{"formula": "Mn2Fe2Co", "sg": "Cm", "xc": "MEAM (force field)", "V/N [Å^3/atom]": 11.8}
{"formula": "Sr4IrPt3Si4", "sg": "I-42m", "xc": "GGA-PBEsol", "V/N [Å^3/atom]": 22.9}
{"formula": "cubic CrN", "observed": "volume 8.92 Å³/atom (diffraction)", "xc": "rMS-RPBEl", "remark": "not the ground state; doubtful", "V/N [Å^3/atom]": 9.3}
{"formula": "Ru4Co4Au", "sg": "I4/mmm", "xc": "HSEsol", "V/N [Å^3/atom]": 12.0}
{"formula": "Li6UO6", "sg": "R-3m", "observed": "volume 11.35 Å³/atom (diffraction)", "xc": "r²SCAN+D4", "V/N [Å^3/atom]": 11.3}
{"formula": "1T-PtSe2", "sg": "P-3m1", "observed": "volume 20.18 Å³/atom (diffraction)", "xc": "DFT-LDA", "V/N [Å^3/atom]": 19.2}
{"formula": "CdGeO3", "sg": "R-3c", "observed": "CdGeO3 (C2/c): volume 13.41 Å³/atom (diffraction)", "xc": "SevenNet-l3i5+D3(BJ) (machine-learned potential)", "V/N [Å^3/atom]": 10.6}
{"formula": "In3NP2", "sg": "Imm2", "xc": "GGA-PBEsol", "V/N [Å^3/atom]": 21.6}
{"formula": "RbBa2BiO5", "sg": "Immm", "xc": "MACE-MPA-0 (machine-learned potential)", "V/N [Å^3/atom]": 20.1}
{"formula": "CaOCl", "sg": "C2/m", "xc": "HSE06+D3", "V/N [Å^3/atom]": 19.9}
{"formula": "Al2ZrO5", "sg": "Cmcm", "xc": "MACE-MPA-0 (machine-learned potential)", "V/N [Å^3/atom]": 11.6}
{"formula": "Ga5N2P2As", "sg": "Imm2", "xc": "HSE06 hybrid DFT", "V/N [Å^3/atom]": 16.7}
{"formula": "Zr5C4", "sg": "R-3m", "xc": "PET-OMAD-S (machine-learned potential)", "V/N [Å^3/atom]": 14.2}
{"formula": "TaNbSnO6", "sg": "Cm", "xc": "BLYP", "V/N [Å^3/atom]": 15.5}
{"formula": "Ba3RaTe4", "sg": "Pm-3m", "xc": "HSE06 hybrid DFT", "V/N [Å^3/atom]": 44.7}
{"formula": "Hf2FeIn", "sg": "P4/mmm", "xc": "r2SCAN meta-GGA", "V/N [Å^3/atom]": 18.5}
{"formula": "alpha-BaCu2Se2", "observed": "volume 21.75 Å³/atom (diffraction)", "xc": "GGA-PBEsol", "V/N [Å^3/atom]": 20.7}
{"formula": "Sc2Mn3Zn4", "sg": "Fmmm", "xc": "r2SCAN meta-GGA", "V/N [Å^3/atom]": 14.3}
{"formula": "PtAgO2", "sg": "C2/m", "xc": "r²SCAN+rVV10", "V/N [Å^3/atom]": 13.0}
{"formula": "MgGeSbAs", "sg": "I2_12_12_1", "xc": "HSE06 hybrid DFT", "V/N [Å^3/atom]": 27.8}
{"formula": "CdSn2S3", "sg": "I4/mmm", "xc": "rev-vdW-DF2", "V/N [Å^3/atom]": 23.4}
{"formula": "InGaAs2", "sg": "Cmmm", "xc": "r2SCAN meta-GGA", "V/N [Å^3/atom]": 26.8}
{"formula": "MnNi5Zn6", "sg": "Immm", "xc": "GGA-PBEsol", "V/N [Å^3/atom]": 11.7}
{"formula": "Ir2AuZn3", "sg": "P4/mmm", "xc": "GGA-PBEsol", "V/N [Å^3/atom]": 14.0}